| formula | symmetry | system | functional | remark | result | expt. |
|---|---|---|---|---|---|---|
| antifluorite Mg2Sn | Fm-3m | (111) surface, 11.8 Å film | r2SCAN+rVV10 | - | IP 3.5 eV | - |
| B2 ruthenium monoaluminide | No. 221 | Al-site vanadium, 1 in 16 | DFT (PBEsol) | - | substitution energy E_sub 0.0 eV | - |
| As1 Bi1 Br1 Na1 | No. 160 | freestanding sheet, 1 layer | DFT-LDA | doubtful | IP 4.4 eV | - |
| Mg1 O4 Sn3 | No. 38 | freestanding sheet, 1 layer | PBE+D3(BJ) | - | calculated direct gap Eg,dir 2.747 eV | - |
| vacancy-ordered double perovskite cesium hexachlorohafnate (110) | - | 10.9 Å film | HSE06@PBE | - | calculated direct gap Eg,dir 5.676 eV | bulk Cs2HfCl6 (Fm-3m): optical gap 5.6 eV (powder, photoluminescence excitation maximum of the intrinsic 375 nm emission) |
| Al1 Sc2 (10-10) | No. 194 | 12.6 Å film | r2SCAN meta-GGA | - | E_surf 1.5 J/m^2 | - |
| rocksalt muriate of potash (110) | - | 11.3 Å film | DFT (PBE) | - | IP 5.8 eV | KCl (Fm-3m): ionisation energy 8.6 eV (slow-electron absorption) |
| Al2 Cl3 Ga2 P3 (100) | No. 5 | 5.1 Å film | PET-OMat-S (machine-learned potential) | - | E_surf 0.5 J/m^2 | - |
| Ge2 Ni1 Pd1 (010) | No. 31 | 5.6 Å film | DFT (PBE) | - | near-Fermi-level density of states (DOS, window half-width ≈ 0.2 eV) 0.650 states/eV per atom | - |
| Se4 Ta1 W1 | - | neutral W vacancy defect in a sheet, 36-atom cell | r2SCAN meta-GGA | - | WF 5.5 eV | - |
| Co3 Fe2 (001) | No. 139 | 7.1 Å film | DFT (PBE) | - | E_surf 2.4 J/m^2 | - |
| B11 ZrAg (100) | - | 3.4 Å film | DFT-LDA | - | WF 3.8 eV | - |
| Cd1 Hg2 Se1 Te2 | No. 156 | neutral Se-on-Te antisite defect (next to 1 Cd and 3 Hg), 24-atom cell | revPBE+D3(BJ) | - | calculated HOMO-LUMO gap 0.000 eV | - |
| ZrSSe | R3m | sheet, 3 layers | r2SCAN meta-GGA | doubtful | IP 6.6 eV | - |
| Pd1 Si2 Ti1 (010) | No. 26 | 14.3 Å film | DFT (PBEsol) | - | WF 4.7 eV | - |
| CuAu-ordered copper indium selenide | - | In-site Zn, 1 in 8 | DFT (PBE) | - | calculated HOMO-LUMO gap 0.000 eV | - |